MEAM (force field) predicts that CoPt (Pmma) has a mean atomic volume of 13.5 Å3/atom. As measured, CoPt (P4/mmm) has a volume of 13.34 Å³/atom (diffraction).
vdW-DF-cx predicts that a two-dimensional (2D) nanosheet of Mo4 Re1 S10 (Cm) (1L nanosheet) has an electronic DOS in a window of about ±0.2 eV centered on the Fermi energy of 0.347 states/eV per atom.
PET-MAD-S 1.6+D3(BJ) (machine-learned potential) gives Bi1 Sb1 Se1 Te2 (C2/m) a K0 of 35 GPa.
r2SCAN predicts that the (11-20) surface of Mg1 O2 Zn1 (R-3m) (thickness t = 4.5 Å) has a surface energy σ of 2.23 J/m2.
LDA predicts that the (0001) surface of Ga1 Ru3 (P6_3/mmc) (thickness t = 10.8 Å) has an electron work function of 5.06 eV.
PBEsol gives Ge1 Si1 W1 (I4mm) a length of lattice vector a of 3.256 Å and a lattice constant c of 8.005 Å.
HSEsol gives a sheet of Sb4Se5S (remark: doubtful: it includes the strain energy of another functional's geometry) an E_mix (reference: Sb2S3 and Sb2Se3 sheets of the same type) of -3.070 meV/atom.
PBE+D3(BJ) gives delta-GaSe a calculated bandgap of 0.81 eV. When GaSe (P63mc) is measured, the band gap is 3.5 eV (film, 1 layer, 77 K, scanning tunnelling spectroscopy).
PBE gives the (11-20) surface of Br1 N1 Ti2 (P-6m2) (thickness t = 4.6 Å) a ⟨dNN⟩ of 2.179 Å, a vertical distance between the film's topmost and bottommost nuclei of 4.735 Å and a separation of the closest pair of atoms of 1.980 Å.
r²SCAN+D3(BJ) gives BiSb5Se2Te7 (Cm) a length of lattice vector a of 20.69 Å, a unit-cell parameter b of 4.242 Å, a lattice constant c of 14.17 Å, a density of 6.456 g cm⁻³, a ⟨dNN⟩ of 2.962 Å and a cell angle beta (conventional cell) of 129.4 °.
PBE gives the (100) surface of Pt5PdSi3 (C2) (6.1 Å film) an electronic DOS in a window of about ±0.2 eV centered on the Fermi energy of 0.288 states/eV per atom.
r2SCAN predicts that the point defect Co_Ru (next to 3 Ge, 6 Ru and 4 Si) in Ge1 Ru2 Si1 (P2_1) (substituted fraction x = 1/16) (remark: doubtful: the moment doesn't fit the electron count, so bands are partly filled on this k-mesh) has a total spin magnetic moment of the cell of 1.328 μ_B and a maximum local spin moment of 1.341 μ_B.
PET-OMAD-S (machine-learned potential) gives Mg1 N6 Si3 Zn2 (P31m) a mean atomic volume of 10.6 Å3/atom.
PBEsol predicts that the (110) surface of C2 Nb1 Ta1 (P4/mmm) (thickness t = 6.7 Å) has a surface energy σ of 1.78 J/m2.
r2SCAN predicts that Ge1 Hf1 O8 Si1 Sn1 (C2) has an electron effective mass of 0.71 m_0.
optB88-vdW gives rocksalt TaC an electronic DOS in a window of about ±0.2 eV centered on the Fermi energy of 0.318 states/eV per atom and an avg. Fermi velocity vF of 9.495 10⁵ m/s.
AM05 gives the (10-10) surface of wurtzite AlP (P63mc) (10.0 Å film) a surface energy σ of 0.83 J/m2.
PET-OMat-S+D3(BJ) (machine-learned potential) gives the point defect Sb_Ge in Ge1 N4 Sn1 Zn2 (Pc) (substituted fraction x = 1/4) a substitution energy of 2.14 eV.
HSE06@PBE predicts that Cd1 S2 Se1 Zn2 (Imm2) has a calculated bandgap of 2.25 eV.
GLLB-SC predicts that a sheet of MoSeTe (P-3m1) (3 layers) has an orientationally averaged effective hole mass (harmonic average) of 0.891 m_0.
PBE gives the (11-20) surface of Al1 As2 Ga1 (P3m1) (thickness t = 4.0 Å) an electron affinity of 3.70 eV.
r²SCAN+D3(BJ)-ATM predicts that the (311) surface of cubic SrF2 (Fm-3m) (10.6 Å film) has an electron affinity of 1.06 eV.
PBE predicts that the point defect Y_Hf in B2 Hf1 (P-3m1) (substituted fraction x = 1/18) has a substitution energy of 1.22 eV.
rev-vdW-DF2 gives a two-dimensional (2D) nanosheet of α-GeS (3-layer) an electron affinity of 3.78 eV. In the lab, GeS (Pnma) shows an electron affinity of 4.11 eV (photoemission ionisation energy minus band gap).
PBEsol gives In4GaSb4P (Imm2) a density of 5.551 g cm⁻³, a ⟨dNN⟩ of 2.665 Å, a length of lattice vector a of 4.451 Å, a unit-cell parameter b of 22.45 Å, a lattice constant c of 6.270 Å and a mean nearest-neighbour (NN) distance of phosphorus for a coordination number of 4 of 2.547 Å.
r2SCAN gives Hf2 N2 O1 (Cm) (remark: doubtful: it includes the strain energy of another functional's geometry) an enthalpy of formation of -2.48 eV/atom.
PBE predicts that a neutral Cr vacancy in CrMnO4 (Cmmm) (24-atom cell, from the pure elements) has a formation enthalpy of 6.62 eV.
PBEsol predicts that La1 Rh1 Si3 (I4mm) has a length of lattice vector a of 4.239 Å, a lattice constant c of 9.795 Å, a density of 6.152 g cm⁻³, a ⟨dNN⟩ of 2.519 Å and a separation of the closest pair of atoms of 2.369 Å. Experiment gives it a = 4.269, c = 9.829 Å (BaNiSn3 type, powder x-ray diffraction).
revPBE gives the (111) surface of body-centered cubic K (thickness t = 16.6 Å) (remark: doubtful: the k-mesh, or the interpolation on it, may be too coarse) an electronic DOS in a window of about ±0.2 eV centered on the Fermi energy of 0.747 states/eV per atom.
PBE gives the point defect Zn_Al (site 3 of 3) in Al3 As5 Ga1 In1 (R3m) (substituted fraction x = 1/12) a length of lattice vector a of 4.106 Å, a lattice constant c of 50.63 Å, an average bond length at the dopant site (4 nearest neighbors) of 2.491 Å and a relative variation of the volume per atom of -0.197 %.
PW91 gives the neutral point defect V_O (site 2 of 4) in Mn1 O8 Ti3 (P6_3mc) (24 atoms/cell) a total spin magnetic moment of the cell of 8 μ_B and a maximum local spin moment of 3.490 μ_B.
PBE+D3 predicts that the (100) surface of orthorhombic MgSiN2 (Pna21) (7.9 Å film) has a calculated bandgap of 2.20 eV. Experiment gives bulk MgSiN2 (wurtzite-type superstructure, orthorhombic, Pna21) a band gap of 5.6 eV (powder, X-ray absorption and emission spectroscopy).